## Al3B2P5 (space group Imm2)
DFT-HSE06 results
a-axis length: 3.558 angstrom
b: 18.38 angstrom
lattice parameter c: 5.068 angstrom
density ρ: 2.580 g/cm³
average nearest-neighbour interatomic distance: 2.120 angstrom
mean nearest-neighbour (NN) distance of aluminum for a coordination number of 4: 2.330 angstrom

## PbB2GeO6 (space group R-3)
r2SCAN+rVV10 results
CBM effective mass: 0.59 m_e

## InGa4PBi4 (space group R3m), on the lattice of InGa4PSb4
optB88-vdW results
mean density of states in a window of roughly ±0.2 eV centred on EF: 0.124 states/eV per atom

## TiCu2Al (space group Fm-3m)
vdW-DF2 results
remark: without LO-TO splitting
top zone-centre optical mode: 247 cm-1

## CuBS2 (space group I-42d)
DFT-HSE06 results
computed bandgap: 2.8 eV
measured: band gap = 3.61 eV (powder, UV-Vis diffuse reflectance)

## MnFeZn2 (space group Fm-3m)
PET-OMat-S (machine-learned potential) results
minimum optical phonon frequency ω_min at the Γ point (imaginary modes negative): 167.2 cm-1

## MgZr2Ge (space group P4/mmm)
SG4 results
ΔHf: -0.4 eV per atom

## Pd3AuSn2 (space group P-3m1)
DFT-r2SCAN results
ρ0λ along c: 15.67 10⁻¹⁶ Ω m²

## BaInSiH (space group P3m1)
vdW-DF-C09 results
hole eff. mass (directional harmonic avg.): 1.193 m_e

## Si3Te4 (space group R-3m)
rev-vdW-DF2+SOC results
remark: doubtful
mean density of states in a window of roughly ±0.2 eV centred on EF: 0.487 states/eV per atom

## Hf2Ti3VN6 (space group P-3m1)
DFT (LDA) results
remark: doubtful: it includes the strain energy of another functional's geometry
ΔHf: -2.0 eV per atom

## Pd3PtSi8 (space group Pm-3m)
DFT-r2SCAN results
average volume per atom: 16 Å³/atom